1. Li$_2$In$_5$Ag (space group I4/mmm): PET-OMat-S (machine-learned potential) Hill shear modulus 14.51 GPa, Hill Young's modulus E$_H$ 38.78 GPa, frequency of the highest optical mode at Γ in the computed cell 261.3 cm^-1, energy of mixing ΔE$_{mix}$ (reference states: LiAg$_3$ and LiIn$_3$, both in space group Pm$\bar{3}$m) -13.44 meV per atom, Poisson's ratio (Voigt–Reuss–Hill average) 0.336, polycrystalline longitudinal sound velocity 2.998 km s⁻¹
2. Nb$_2$O$_5$ (niobia) (space group Pbam): DFT (PBE) Hill shear modulus 20.06 GPa, Hill Young's modulus E$_H$ 46.10 GPa; vs observed: Nb2O5 (P2/m): shear modulus 58.5 GPa (polycrystal, 295 K, sonic resonance), Young's modulus 154.5 GPa (polycrystal, 295 K, sonic resonance)
3. Na$_2$Se (disodium selenide) (space group I4/mmm): DFT-LDA Hill shear modulus 16.44 GPa, Hill Young's modulus E$_H$ 41.36 GPa
4. ZnSiO$_3$ (zinc metasilicate) (space group R32): MACE-MPA-0 (machine-learned potential) Hill shear modulus 77.56 GPa, Hill Young's modulus E$_H$ 206.6 GPa, C$_{11}$ 314.5 GPa, C$_{12}$ 191.8 GPa, C$_{13}$ 102.6 GPa, C$_{33}$ 417.7 GPa
5. B1 lead(II) selenide: DFT (PBEsol) Hill shear modulus 29.62 GPa, Hill Young's modulus E$_H$ 75.16 GPa, C$_{11}$ 136.7 GPa, C$_{12}$ 12.90 GPa, C$_{44}$ 17.18 GPa, Poisson's ratio (Voigt–Reuss–Hill average) 0.269; vs observed: shear modulus 26.2 GPa (isotropic average of measured elastic constants), Young's modulus 66.9 GPa (clausthalite), C11 117.8 GPa (cubic, single crystal, 298 K), C12 19.3 GPa (300 K), C44 16.42 GPa (rock salt, 195.8 K), Poisson's ratio 0.28
6. Ba$_3$EuO$_4$ (space group Pm$\bar{3}$m): MACE-MPA-0 (machine-learned potential) Hill shear modulus 39.21 GPa, Hill Young's modulus E$_H$ 99.02 GPa, frequency of the highest optical mode at Γ in the computed cell 220.9 cm^-1, Poisson's ratio (Voigt–Reuss–Hill average) 0.263, polycrystalline longitudinal sound velocity 4.407 km s⁻¹, transverse sound velocity v$_t$ of the polycrystalline aggregate 2.500 km s⁻¹
7. MnCoFe$_3$Ni$_3$ (space group P$\bar{4}$m2): MEAM (force field) Hill shear modulus 64.26 GPa, Hill Young's modulus E$_H$ 171.8 GPa, frequency of the highest optical mode at Γ in the computed cell 289.6 cm^-1
8. BiSb3Se2Te4 (space group Cm): DFT (PBEsol) Hill shear modulus 21.01 GPa, Hill Young's modulus E$_H$ 52.20 GPa